First-principles data

Formula	Space group	System	Theory	Result	experimental value
gamma-WO₃	-	+3% shear strain between [010] and [001]	PBEsol	harmonic mean of the directional hole effective masses 1.752 m_e; strain energy 2.068 meV per atom; stress in shear 1.656 GPa	-
TaPtSi	P6̄2m	-	SevenNet-l3i5 (machine-learned potential)	C44 67.54 GPa; νH 0.394; aggregate compressional wave velocity VP 4.536 km/s; isotropic aggregate VS 1.900 km/s; elastic-constant Debye temperature TD 257.1 K	TaPtSi (Pnma): Debye temperature 318 K (polycrystal, calorimetric, low-temperature specific heat)